compound & symmetry & system & method & remark & E_vac − EF [eV] & experiment \\
\hline
Ni2GeSi(010) surface & P21/m & 3.4 Å thick layer & GGA-PBE & - & 4.5 & - \\
C54 TiSi2 & Fddd & (001) surface, 8.6 Å film & DFT-LDA & - & 3.9 & TiSi2 (Fddd): work function = 3.95 eV \\
4H(b)-TaSe2 & - & 2D form, thickness of 2 layers & DFT-LDA & doubtful & 5.7 & - \\
CoTe(11-20) surface & P63/mmc & 5.9 Å thick layer & GGA-PBEsol & - & 4.6 & - \\
Mo2WTa(110) surface & Fm-3m & 9.0 Å thick layer & GGA-PBEsol & - & 4.7 & - \\
VO2 & - & (100) film, about 11 Å thick, with Se for the outermost O & RPBE & - & 5.1 & - \\
NbH(001) surface & I4/mmm & 11.8 Å thick layer & GGA-PBE & - & 3.7 & - \\
Ni3Pd2Co(010) surface & Amm2 & 3.7 Å thick layer & WC & - & 4.7 & - \\
SrLa & P-6m2 & (11-20) surface, 11.6 Å film & optB88-vdW & - & 1.4 & - \\
CoCuSn2 & P-3m1 & (11-20) surface, 8.0 Å film & GGA-PBE & - & 4.4 & - \\
In(100) surface & I4/mmm & 6.7 Å thick layer & GGA-PBEsol & - & 4.1 & In (I4/mmm): work function = 4.12 eV \\
antifluorite Ir2P(111) surface & - & 16.1 Å thick layer & r2SCAN+rVV10 & - & 5.1 & - \\